Calculated properties

When tetragonal Ca2HgNP [P4/mmm, tetragonal] is calculated with r²SCAN (remark: without LO-TO splitting), the top optical phonon is 574 cm-1. We ran r²SCAN on tetragonal TaNi2Al3 [P4/mmm, tetragonal] and found that its density of states within about 0.4 eV of the Fermi level is 0.395 states/eV per atom. We ran PBE0 on orthorhombic AlB4N3P2 [Imm2, orthorhombic] and found that its calculated band gap is 2.48 eV. We ran GGA-PBEsol on ScGaN2 [Pmc21] (on the lattice of ScAlN2) and found that its calculated band gap is 1.58 eV. When 2H-molybdenum ditelluride (+2.25% uniaxial strain along [1-100], other dimensions held) is calculated with HSE, the calculated smallest direct gap is 1.297 eV. Experimentally, MoTe2 (P63/mmc) has a smallest direct gap of 1.06 eV (roughly, as the A exciton's energy, at an unstated temperature, by spectroscopic ellipsometry, on exfoliated multilayer flakes). When 3R-silver aluminum oxide is calculated with DD-r²SCANH, the calculated smallest direct gap is 4.581 eV. We ran r²SCAN on monoclinic Cu2In2SSe3 [C2, monoclinic] and found that its mean distance from Se to its 4 nearest neighbours is 2.525 Å. When trigonal Sn2SSe3 [P-3m1, trigonal] is calculated with DFT-LDA, the energy of formation is -0.39 eV/atom. When tetragonal digallium pentatelluride [I4/m, tetragonal] (-1.2% biaxial strain in the (001) plane) is calculated with PET-MAD-S 1.6 (machine-learned potential), the energy relative to the unstrained cell is 1.079 meV/atom and the mean in-plane stress, positive in tension is -0.465 GPa. We ran r²SCAN on Ti6PdSn [Pm-3] and found that its density of states within about 0.2 eV of the Fermi level is 1.044 states/eV per atom. When CaSiN2 [I-42d] is calculated with r²SCAN, the hole mass (harmonic mean over directions) is 1.318 m_e. We ran GGA-PBEsol on monoclinic CdZn3Se2Te2 [Pm, monoclinic] and found that its mean electron mass is 0.07 m_e.